DFT results

gamma-TeO2 (space group P212121), (010) surface, 10.2 Å film | PBEsol | electron affinity (EA) 3.01 eV
(0 0 1) cotunnite-type strontium hydride surface (space group Pnma, orthorhombic), 7.2 Å film | rSCAN | electron affinity (EA) 1.23 eV
Sr2MoRuO6 (space group I4/m), (100) surface, 11.2 Å film | PBEsol | electron affinity (EA) 3.93 eV
CdZnS2 (space group P3m1), (11-20) surface, 5.9 Å film | PBE+D3 | electron affinity (EA) 3.86 eV
(1 1 1) diamond cubic silicon surface (space group Fd-3m, cubic), 15.7 Å film, hydrogen-capped | PBEsol | electron affinity (EA) 3.92 eV
3R-tungsten disulfide (space group R3m, rhombohedral), isolated sheet, 2 layers | r2SCAN+rVV10 (remark: doubtful) | electron affinity (EA) 3.89 eV
(1 0 0) thorium oxysulfide surface (space group P4/nmm, tetragonal), 3.9 Å film | PBEsol | electron affinity (EA) 3.25 eV
α-germanium monosulfide, isolated sheet, 3 layers | rev-vdW-DF2 | electron affinity (EA) 3.75 eV; vs experiment: GeS (Pnma): electron affinity = 4.11 eV (photoemission ionisation energy minus band gap)
(0001) β-silicon nitride surface, 4.4 Å film | PBEsol | electron affinity (EA) 4.65 eV; vs experiment: Si3N4 (amorphous): electron affinity = 2.1 eV
(11-20) magnesium peroxide surface (space group R-3m, rhombohedral), 6.3 Å film | HSE06@PBE | electron affinity (EA) 1.74 eV
(0 1 0) ZnHg2Te3 surface (space group Imm2, orthorhombic), 6.9 Å film | PBEsol | electron affinity (EA) 4.18 eV
(0 0 1) β-TaNO surface (space group P2_1/c, monoclinic), 7.7 Å film | PBEsol | electron affinity (EA) 5.13 eV